DFT results

Calculations on BaRh2Sb2 in I4/mmm with r²SCAN yield a density of states within about 0.2 eV of the Fermi level of 0.778 states/eV per atom.

Calculations on ordered Mg0.5Zn0.5O in R3m, no. 160 with WC yield an electron effective mass of 0.24 m_e.

Calculations on GaZn5 in P-6m2, no. 187 with HSE12s yield a density of states within about 0.2 eV of the Fermi level of 0.196 states/eV per atom.

With HSE, we obtain for HfFe5 in F-43m (+3.6% uniaxial strain along [110], other dimensions held) a magnetic moment of 2.0 μB/atom.

With WC, we obtain for Hf4ZnSnO2 in P-6m2 a density of states within about 0.2 eV of the Fermi level of 0.595 states/eV per atom.

Measurements on unstrained CoF6Pt (R-3) find a volume of 12.46 Å³/atom (diffraction). Calculations on CoF6Pt in R-3, no. 148 (+1.6% biaxial strain in the (10-10) plane) with SevenNet-l3i5 (machine-learned potential) yield a volume of 14 Å³/atom.

With r²SCAN+rVV10, we obtain for BaFeP2Rh in I-4m2, no. 119 (-0.5% uniaxial strain along [001]) a volume of 19 Å³/atom.

With r²SCAN, we obtain for Ca2IO6Rb in R-3, no. 148 a volume of 16 Å³/atom.

Calculations on I2Sr2Te in P-3m1, no. 164 with DD-PBE0 yield a computed smallest direct gap of 4.839 eV.

With MACE-MPA-0 (machine-learned potential), we obtain for Mo3RhTi4 in Pmmm, no. 47 a volume of 16 Å³/atom.

Calculations on Cl6Cs2IrLi in Fm-3m, no. 225 with HSE yield a computed smallest direct gap of 2.991 eV, a hole mass (harmonic mean over directions) of 2.611 m_e, a shear modulus (Hill average) of 8.14 GPa, a Young's modulus (Hill average) of 21.73 GPa, a Poisson's ratio (Hill average) of 0.335 and a longitudinal speed of sound in a polycrystal of 2.773 km/s.

Calculations on Cs2H9Mg3Rb in R-3m, no. 166 (-1% uniaxial strain along [11-20]) with GGA-PBEsol yield an energy relative to the unstrained cell of 0.235 meV/atom and a uniaxial stress, positive in tension of -0.485 GPa.